DFT results

With r2SCAN+U, we obtain for ZrVF₆ in Fm3̄m an atomic volume of 17.0 Å³ per atom. As measured, it has a volume of 16.74 Å³/atom (diffraction).
Calculations on TbPtGe2 in Immm with r²SCAN yield an atomic volume of 19.3 Å³ per atom. As measured, it has a volume of 19.27 Å³/atom (diffraction).
Calculations on perovskite YGaO3 in Pnma (no spin) with r2SCAN+U yield an atomic volume of 11.0 Å³ per atom.
With r²SCAN, we obtain for ordered Hf₀.₈Ti₀.₂N in R3̄m an atomic volume of 11.2 Å³ per atom.
With r²SCAN, we obtain for Sr₂RhNbO₆ in R3̄ an atomic volume of 12.5 Å³ per atom.
Calculations on FeCo3Ni3 in P63/m with r²SCAN yield an atomic volume of 10.7 Å³ per atom.
Calculations on Ru2MoGa in Fm-3m with r²SCAN yield an atomic volume of 14.2 Å³ per atom.
Calculations on zircon-type hafnium orthosilicate with r2SCAN0 yield an atomic volume of 10.6 Å³ per atom. Experiment gives HfSiO4 (I41/amd) a volume of 10.73 Å³/atom (diffraction).